Computed values

θ-tantalum mononitride, biaxially strained by -0.75% in the (10-10) plane by HSE06 => V/N 10.6 Å³ per atom; vs measured: unstrained TaN (P-6m2): volume = 10.78 Å³/atom (diffraction)
SrMg2Zr3N6 (C2/m) by r2SCAN => V/N 12.7 Å³ per atom
D022 TaPd3, biaxially strained by +1.5% in the (001) plane by TM => V/N 15.3 Å³ per atom; vs measured: unstrained TaPd3 (I4/mmm): volume = 15.01 Å³/atom (diffraction)
BaSr2Al2MoO9 (P-3m1) by rMS-RPBEl => V/N 12.0 Å³ per atom
BaCoF6 (R-3m) by r2SCAN+rVV10 => V/N 13.7 Å³ per atom
Ag (Fm-3m) by EAM (force field) => V/N 17.1 Å³ per atom; vs measured: volume = 17.05 Å³/atom (293 K, diffraction)
Hf2GeN (P63/mmc, no. 194), biaxially strained by -1.2% in the (0001) plane by LAK => V/N 15.3 Å³ per atom
SrCu2Te2 (I4/mmm), +1.2% uniaxial strain along [100] by PET-MAD-S 1.6+D3(BJ) (machine-learned potential) => V/N 23.9 Å³ per atom
GaB3N3As (P3m1, no. 156) by PBEsol => V/N 9.1 Å³ per atom
Pb3SnSe3S (Cm) by HISS => V/N 28.2 Å³ per atom
Pb2MgSe3 (P-3m1) by LDA => V/N 24.9 Å³ per atom
Cd3Zn2S4Se (R3m, no. 160), -0.5% [11-20] uniaxial strain by PBEsol => V/N 23.0 Å³ per atom
SrPdH6 (R-3m) by PBEsol => V/N 9.9 Å³ per atom
TaZrMo4 (F-43m) by r2SCAN => V/N 17.6 Å³ per atom
Sc2AuIn (P4/mmm, no. 123), at 1 GPa by LDA => V/N 19.4 Å³ per atom
Ba3SrTa2O9 (P-3m1, no. 164), biaxially strained by -1.2% in the (10-10) plane by HISS => V/N 15.1 Å³ per atom; vs measured: unstrained Ba3SrTa2O9 (P63/mmc): volume = 16.34 Å³/atom (diffraction)
Br3F (Cmc21, no. 36) by LDA => V/N 23.6 Å³ per atom
In4AsBi3 (P-43m, no. 215) by PBEsol => V/N 35.3 Å³ per atom
CsAlBiH (P3m1, no. 156) by PBEsol => V/N 29.4 Å³ per atom
Hf3TaO (Pm-3m, no. 221) by r2SCAN => V/N 17.5 Å³ per atom
Cd2Hg2ZnS5 (R3m, no. 160) by r2SCAN => V/N 24.4 Å³ per atom
SrMgZnGa2 (I-4m2, no. 119), at 3 GPa by r2SCAN+D3(BJ) => V/N 20.4 Å³ per atom
Rh2CdAu3Zn6 (I4mm, no. 107) by r2SCAN => V/N 15.1 Å³ per atom
KBiTe2 (R3m, no. 160) by PET-MAD-S 1.6 (machine-learned potential) => V/N 37.4 Å³ per atom